DFT results

formula	symmetry	system	functional	remark	result	measured
AlSb	F-43m	+3% biaxial strain in the (001) plane	DFT-PBE	without LO-TO splitting	highest-frequency Γ mode without LO–TO splitting 293 cm⁻¹	unstrained AlSb (F-43m): highest zone-centre phonon = 319 cm⁻¹ (infrared reststrahlen reflectivity)
trigonal CaCO3	P321	-	DFT-PBEsol	-	formation enthalpy -2.35 eV atom⁻¹	CaCO3 (calcite, R-3c): formation enthalpy = -1206.9 kJ/mol (298 K)
trigonal GaIn2AsSb2	P3m1	-	DFT-PBE	-	formation enthalpy -0.15 eV atom⁻¹	-
trigonal Sn2GeTe3	P-3m1	-	HSE06@PBE	-	calculated band gap 0.37 eV	-
tetragonal SeI2	P4_2/mnm	-	rev-vdW-DF2	-	calculated band gap 0.71 eV	-
wurtzite MgO	P63mc	-1% biaxial strain in the (10-10) plane	DFT-PBE	-	strain energy 1.342 meV per atom; avg. in-plane stress (+ = tension) -1.601 GPa	-
monoclinic Y2GeSiO7	Cm	-	MACE-MPA-0 (machine-learned potential)	without LO-TO splitting	highest-frequency Γ mode without LO–TO splitting 957 cm⁻¹	-
trigonal Mn5Pd	P-3m1	cell parameters taken from Co5Pd	DFT-PBEsol	doubtful	average nearest-neighbor distance ⟨dNN⟩ 2.405 Å; average of the 12 shortest interatomic distances from the Mn site 2.489 Å	-